| compound | space group | case | observed | method | remark | result |
|---|---|---|---|---|---|---|
| Se₅Ta₂ | Pbam | - | - | DFT-LDA | - | ΔH_f -0.34 eV atom⁻¹ |
| fcc H₂Sc | - | - | - | DFT-LDA | - | density of states within about 0.2 eV of the Fermi energy 0.231 states/eV per atom; mean Fermi velocity ⟨v_F⟩ 5.674 10⁵ m/s |
| zinc-blende ZnSe | F-43m | +2% biaxial strain in the (001) plane | - | GGA-PBEsol | - | E_strained − E_unstrained 4.012 meV atom⁻¹; average in-plane normal stress (+ tensile, − compressive) 1.473 GPa |
| MoSe₄W | P3̄m1 | -1.5% uniaxial strain along [11-20], other dimensions held | Mo0.5W0.5Se2 (monolayer, P63/mmc): optical gap 1.65 eV (monolayer, 12 K, photoluminescence) | PBE+D3(BJ) | - | computed band gap 0.75 eV |
| Cd₃Ta | Pm3̄m | +0.5% biaxial strain in the (001) plane | - | GGA-PBEsol | - | cell volume per atom 18.8 Å3/atom |
| HfO₈Ti₃ | Pmm2 | - | - | vdW-DF-cx | doubtful: it includes the strain energy of another functional's geometry | ΔH_f -3.33 eV atom⁻¹ |
| BaTi2HfO6 | R32 | on the lattice of BaSc2HfO6 | - | GGA-PBEsol | - | net spin moment 0.17 μB/atom |
| CSi | P6₃/mmc | - | CSi (cubic, F-43m): formation enthalpy -66.9 kJ/mol (298 K) | r2SCAN+rVV10 | doubtful: it includes the strain energy of another functional's geometry | ΔH_f 0.48 eV atom⁻¹ |
| Ge₆SeTe₅ | Cm | +2% biaxial strain in the (001) plane | - | r²SCAN | - | cell volume per atom 27.9 Å3/atom |
| NiAs-type CuSn | - | - | - | r²SCAN | - | density of states within about 0.2 eV of the Fermi energy 0.298 states/eV per atom; mean Fermi velocity ⟨v_F⟩ 11.73 10⁵ m/s |
| Ca₂F₈GeSn | P4mm | at 3 GPa | - | r2SCAN+rVV10 | - | cell volume per atom 12.9 Å3/atom |
| Hf3VN4 | Pm-3m | on the lattice of Hf3TiN4 | - | GGA-PBE | doubtful | net spin moment 0.26 μB/atom |
| PtY₂Zn | P4/mmm | -0.5% biaxial strain in the (001) plane | - | PW91 | - | computed band gap 0.00 eV |
| AsClTi | P3m1 | +0.5% biaxial strain in the (0001) plane | - | PET-OMAD-S+D3(BJ) (machine-learned potential) | - | min. optical phonon freq. at Γ (imag. as negative) 169.0 cm⁻¹ |
| BGaP₂ | P4̄m2 | - | - | GW (G0W0 from PBEsol) | - | computed minimum direct band gap 1.379 eV |
| GaIn₅Se₂Te₄ | - | 2D sheet, +2% biaxial strain in its plane | - | GGA-PBEsol | - | electron affinity 4.23 eV |